Computed values

r2SCAN predicts that tetragonal GeYZr [I4/mmm, #139] has a bulk modulus of 80 GPa.
HSE06 gives monoclinic La2LiO6Ta [P21/c, #14] a total magnetic moment per atom of 0.00 μB per atom.
r2SCAN+rVV10 predicts that SiTe [R-3m] has a crystallographic density Dx of 5.00 g/cm3, a cohesive energy of 3.61 eV per atom and a DOS at EF of 0.068 per eV per atom.
RPA, on RPBE's structures gives the (100) surface of perovskite AlCTi3 (sites: 1) a hydrogen adsorption energy in the random phase approximation of -0.81 eV.
the study of adsorption in HSE06 (starting from r2SCAN's structures) predicts that the (110) surface of tetragonal CaIn6Pt4 [I-42m, #121] has an adsorption energy E_ads of H at the HSE06 level of -0.683 eV, a ΔE_ads(CO) at the HSE06 level of -1.49 eV and a ΔE_ads(H) − ΔE_ads(CO) (HSE06) of 0.81 eV.
HSE06 gives tetragonal Cd2MgTe4Zn [I-4, #82] (carriers: electrons) a me* (HSE06, lightest direction) of 0.13 m0, a largest principal electron effective mass (HSE06) of 0.14 m0, an assured electron DOS mass mde calculated with the HSE06 hybrid functional of 0.13 m0, a Nv*K* (electrons, HSE06) of 0.9, an assured Nv*K* for electrons (HSE06) of 0.9 and a smallest HSE06 direct gap between the first and second conduction bands near the band edge of 1.2 eV.
r2SCAN+rVV10 gives cubic C3In4 [I-43d, #220] a cell volume per atom of 19.0 Å³/atom.
DD-r2SCANH with spin-orbit coupling gives monoclinic Bi2F4O [C2/c, #15] an excess of the smallest direct bandgap over the fundamental bandgap at the DD-r2SCANH level of 0.05 eV.
r2SCAN gives monoclinic Mo4V3W4 [C2/m, #12] a shear modulus of 117 GPa and a Young's modulus of 308 GPa.
Experimentally, O2Ti (O2Ti-R (ramsdellite), Pnma) has a density of 3.87 g/cm³. r2SCAN+U gives ramsdellite-type O2Ti (no spin) a crystallographic density Dx of 3.87 g/cm3.
r2SCAN predicts that Mn13Fe3 [Amm2] has a total magnetic moment per atom of 0.36 μB per atom.
r2SCAN predicts that the (010) surface of triclinic BrO4WY [P-1, #2] (remark: about 0.5 eV less on a face of like energy) has a semi-local DFT electron affinity (EA) of 3.61 eV and a depth of the valence band maximum below the vacuum level in semilocal DFT of 6.70 eV.
r2SCAN predicts that MnAl3 [I4/mmm] has a signed spin polarisation of the current (majority +, minority −) of 0.00 %, a lowest intraband plasma frequency over all polarization directions of 3.36 eV, a maximum directional plasma frequency ωp,max of 4.28 eV, a bulk resistivity times mean free path, ρ0λ of 15.6 10⁻¹⁶ Ω m², a ρλ along the best axis of 13.9 10⁻¹⁶ Ω m² and a ρ0λ along the worst transport axis of 21.0 10⁻¹⁶ Ω m².
r2SCAN gives tetragonal HgO2Rb2 [I4/mmm, #139] an electronic part of the relative permittivity at the r²SCAN level of 2.95.
r2SCAN gives monoclinic Co7Fe3 [C2/m, #12] a signed spin polarisation of the current (majority +, minority −) of 64 %, a lowest intraband plasma frequency over all polarization directions of 7.03 eV, a maximum directional plasma frequency ωp,max of 7.30 eV, a bulk resistivity times mean free path, ρ0λ of 7.2 10⁻¹⁶ Ω m², a ρλ along the best axis of 6.5 10⁻¹⁶ Ω m² and a ρ0λ along the worst transport axis of 7.8 10⁻¹⁶ Ω m².
r2SCAN gives hexagonal Al3Pa2Pt [P63/mmc, #194] a shear modulus of 75 GPa and a Young's modulus of 188 GPa.
r2SCAN+rVV10 predicts that orthorhombic As2K2Si [Ibam, #72] has a cell volume per atom of 29.0 Å³/atom.
r2SCAN+rVV10 gives the (21-2) surface of monoclinic C2F4O4S [P21/c, #14] an E_surf of 0.12 J/m2.
r2SCAN gives monoclinic LaO4Ra3 [C2/m, #12] a cell volume per atom of 21.5 Å³/atom.
r2SCAN predicts that the (201) surface of tetragonal NdNi2Sn2 [P4/nmm, #129] (no spin) has an E_surf of 1.24 J/m2.
r2SCAN predicts that orthorhombic Ga2O4Sn [Ama2, #40] has a bulk modulus of 61 GPa.
r2SCAN+U gives monoclinic CaLaMnO6Sb [Pc, #7] a bulk modulus of 147 GPa.
r2SCAN predicts that BaFe2Si2 [I4/mmm] has a cell volume per atom of 20.3 Å³/atom.
r2SCAN+rVV10 gives cubic AlBi8Ga7 [F-43m, #216] a crystallographic density Dx of 7.19 g/cm3, a decomposition energy (negative if stable) of 9 meV/atom, a cohesive energy of 2.82 eV per atom and a DOS at EF of 0.03 per eV per atom.
RPA, on RPBE's structures predicts that the (001) surface of ZrMoN [P4/nmm] (sites: 1) has a hydrogen adsorption energy in the random phase approximation of 0.61 eV, an OH adsorption energy E_ads calculated within the random-phase approximation (RPA) of -0.62 eV and a RPA adsorption energy of H relative to that of OH of 1.23 eV.
HSE06 gives monoclinic Ba24FeO40Sn7 [C2, #5] a calculated bandgap energy of 1.89 eV.
r2SCAN+rVV10 gives tetragonal AsLu4S3 [I4/mmm, #139] a bulk modulus of 106 GPa.
r2SCAN predicts that the (100) surface of cubic Ca3GaO [Pm-3m, #221] has a r2SCAN molecular adsorption energy of NH3 of -0.61 eV.
HSE06 predicts that monoclinic Cl2GdI [C2/m, #12] has a calculated bandgap energy of 4.35 eV.
a hybrid's calculation of manganese's light (HSE06 ΔSCF on r2SCAN+U's structure, scaled to measurement) gives MgZn4Se5 [I-4] a Mn²⁺ photoluminescence (PL) energy of 2.185 eV.
B3LYP predicts that monoclinic NO15Zn16 [Cm, #8] (remark: the magnetic order is undecided) has a total magnetic moment per atom of 0.00 μB per atom.
r2SCAN predicts that Cu2MnSe4 [Imma] has a calculated bandgap energy of 0.00 eV.